wurtzite zinc telluride [#186] by r²SCAN -> shear modulus 25 GPa, Young's modulus of elasticity 64 GPa [lab value: ZnTe (F-43m): shear modulus 23.4 GPa, Young's modulus 61.1 GPa]
Hg1 N2 W1 [#194] by r²SCAN -> volume 13.0 Å³ per atom